r2SCAN gives NaLiZnO2 (space group C2/m) a cell volume per atom of 11 Å^3/atom. r2SCAN+rVV10 gives Au4Ba3Sb4 (space group C2/m) a magnetic moment per atom of 0.0 μ_B/atom. r2SCAN gives zinc-blende BP (space group F-43m) a ρ of 2.98 g/cm³, an energy above the convex hull of competing phases of -292 meV atom⁻¹ and an atomization energy per atom of 5.26 eV per atom. Experiment gives it a density of 2.9 g/cm³ (cubic, 298 K) and a cohesive energy of 5.2 eV per atom (zincblende). r2SCAN gives Al11Mg17Tl (space group Cm) a cell volume per atom of 20 Å^3/atom. r2SCAN predicts that GeNdRh (space group Pnma) has an E_f of -1.0 eV per atom. r2SCAN predicts that HgNiZr (space group Cmcm) has a cell volume per atom of 18 Å^3/atom. r2SCAN predicts that Tb3PSe2 (space group Immm) has a cell volume per atom of 24 Å^3/atom. r2SCAN predicts that the point defect Si_{i} in CMoTa (space group C2/m) (remark: with the framework broken) has a Si–host binding energy for a single guest atom of -3.55 eV. r2SCAN predicts that the (1-10) surface of CaAl2Si6O16 (space group P1) has a surface energy σ of 1.4 J m-2. r2SCAN gives B1 OZn a static εr of 24. As measured, OZn (P63mc) has a static permittivity of 8.8 (longitudinal-mode transducer). G0W0 from r2SCAN (with r2SCAN's spin-orbit coupling added) gives AlIn2N3 (space group Cmc21) a calculated minimum direct band gap (G0W0+SOC) of 2.20 eV and a calculated ΔEg (direct minus fundamental, SOC-corrected G0W0) of 0.00 eV. r2SCAN gives Mo2O3 (space group R-3c) an E_f of -1.9 eV per atom. DD-RSH-CAM predicts that MgAlBO4 (space group Pnma) has a calculated lowest direct band-to-band transition energy minus band gap in DD-RSH-CAM of 0.07 eV. r2SCAN+U+rVV10 gives Na3Fe5O9 (space group C2/c) a ρ of 3.85 g/cm³ and an energy above the convex hull of competing phases of 30 meV atom⁻¹. r2SCAN+rVV10 gives GdUTe6 (space group Amm2) an interlayer sliding barrier of 4.03 meV/Å². r2SCAN, harmonic predicts that chalcopyrite MgN2Si has a r2SCAN wavenumber of the lowest Γ-point optical phonon (negative when imaginary) of 302 cm^-1, a highest q = 0 phonon frequency from the analytic part of the r2SCAN dynamical matrix of 887 cm^-1, a r2SCAN minimum phonon frequency ω_min over cell-doubling modes (< 0 if imaginary) of 176 cm^-1, a most negative vibrational frequency with the r2SCAN meta-GGA (0 if all frequencies are real) of 0 cm^-1, an upper limit of the r2SCAN phonon spectrum of 1014 cm^-1 and a mean vibrational frequency from the r²SCAN functional of 530 cm^-1. In the lab, MgN2Si (wurtzite-derived orthorhombic, Pna21) shows a highest zone-centre phonon of 1026 cm⁻¹ (powder, Raman). a hydrogen-like model (on r2SCAN+rVV10's band mass) predicts that the point defect Cl_{i} in sulphotsumoite (Bi3STe2) (remark: a hydrogen-like estimate) has an energy of the defect's acceptor level (E_VBM = 0) of 0.00 eV and a deepest defect level measured from the nearest band edge of 0.00 eV. r2SCAN+rVV10 predicts that NiAs-type BiPt has an E_f of -0.3 eV per atom. r2SCAN predicts that a (01-15) slab of Lu2Ni9Sc (space group R3m) has a surface energy σ of 2.1 J m-2. r2SCAN gives Sc2Ru (space group I4/mmm) a bulk modulus B of 87 GPa. HSE06 gives AsScTe (space group Pnma) a calculated band gap of 0.5 eV. r2SCAN predicts that K2SiAs2 (space group Ibam) has a bulk modulus B of 24 GPa. r2SCAN predicts that YRhO3 (space group Pnma) has a magnetic moment per atom of 0.0 μ_B/atom. r2SCAN+rVV10 predicts that P2SeY3 (space group P-3m1) has a cell volume per atom of 23 Å^3/atom. r2SCAN+rVV10 gives Y3AlO6 (space group R-3) a bulk modulus B of 167 GPa. r2SCAN gives Hf2CSb (space group P63/mmc) an E_f of -0.8 eV per atom. r2SCAN+U (on a learned potential's structures, which DFT didn't relax again where its forces were small, with any size correction from that potential's own relaxations) predicts that CaMnNaO4 (space group Pnma) (ion: H, by: interstitial, directions: 3) has a 3D migration barrier of interstitial H of 0.511 eV. HSE06 predicts that Ag2BeSe4Si (space group I-4) has an E_f of -0.5 eV per atom. r2SCAN gives La2NiZn (space group P21/m) a bulk modulus B of 37 GPa. r2SCAN gives a (111) slab of Tc4Ti3U (space group Pmmm) a surface energy σ of 2.3 J m-2. r2SCAN predicts that the (210) surface of HfMoSi (space group Pnma) (remark: on (210), N next to Hf and Mo, H to Mo) has a dissociation barrier of adsorbed NH3 (r2SCAN) of 0.79 eV and a transition-state (TS) energy for NH3 splitting at the r2SCAN level of -0.467 eV. r2SCAN+rVV10 predicts that CrSe8Zr3 (space group R-3m) has a ρ of 5.31 g/cm³, an energy above the convex hull of competing phases of 72 meV atom⁻¹, an atomization energy per atom of 4.90 eV per atom and a DOS(EF) of 0.37 per eV per atom.